Simulation summary

| crystal | symmetry | case | method | computed band gap [eV] | experimental value |
|---|---|---|---|---|---|
| tetragonal lanthanum vanadate | - | -1% axial strain in the [100] direction | HSE06 | 4.51 | unstrained LaVO4 (monoclinic monazite, P21/c): band gap = 3.5 eV (powder) |
| ordered ZnSe$_{0.2}$Te$_{0.8}$ | Cm, #8 | +2% axial strain in the [001] direction | TASK | 2.34 | - |